formula & symmetry & case & theory & remark & result & observed \\
\hline
Cd4GeSiO8 & No. 10 & - & DD-RSH-CAM & - & calculated E_g^dir 3.251 eV & - \\
paramontroseite VO2 & - & - & HSE06 & - & largest on-site spin moment 0.816 Bohr magnetons & - \\
MnFe5Ni & No. 160 & - & PBEsol & doubtful & mean atomic volume 10.2 Å³ per atom & - \\
C16H8F4I2N2O2 & No. 2 & - & r²SCAN+D3(BJ) & - & calculated E_g^dir 1.945 eV & - \\
InSe & No. 12 & -1% uniaxial strain along [100] & r²SCAN+D3(BJ) & doubtful: it relaxed to a cell whose proportions differ from the given one's by over 8% & calculated E_g^dir 1.656 eV & unstrained InSe (layered): smallest direct gap = 1.42 eV (optical) \\
Sr4ZnCdSi4O2S12 & No. 81 & +3% uniaxial strain along [100] & r2SCAN & - & strain-induced change in total energy 4.163 meV/atom; uniaxial stress (+ tensile, − compressive) 1.941 GPa & - \\
LuAuSi & No. 187 & +2.25% uniaxial strain along [0001] & r2SCAN & - & unit-cell parameter a 4.261 Å; lattice constant c 7.367 Å; crystallographic density D_x 11.47 g/cm3; mean nearest-neighbour distance 2.649 Å; minimum distance from Lu to its nearest neighbors 2.935 Å; maximum distance from Lu to its first-shell neighbors 3.683 Å & unstrained LuAuSi (P-6m2): a = 4.267, c = 7.151 Å (diffraction) \\
Cu4NiAl5 & No. 123 & - & r²SCAN+rVV10 & - & DOS near E_F (about ±0.2 eV) 0.208 states/eV per atom & - \\
HfZrSnO6 & No. 107 & - & r²SCAN+rVV10 & - & calculated electronic band gap 2.05 eV & - \\
Mn4Ir3PtSn4 & No. 215 & spins parallel & r2SCAN & - & largest on-site spin moment 4.009 Bohr magnetons & - \\
NaNbO3 & No. 99 & +1.8% shear strain between [001] and [110] & TASK & doubtful & hole effective mass (harmonic mean over directions) 1.619 mₑ & - \\
CsGeO6Br & No. 149 & - & r2SCAN & doubtful: two programs disagree under PBEsol & heat of formation -0.74 eV/atom & - \\